Crystal; Space group; Method; Remark; Average volume per atom [A^3/atom]; lab value
rock-salt lead(II) telluride; -; PBEsol; doubtful; 33.2; volume 33.73 Å³/atom (diffraction)
ordered Sb2S1.5Te1.5; C2/m, monoclinic; LDA; -; 27.0; -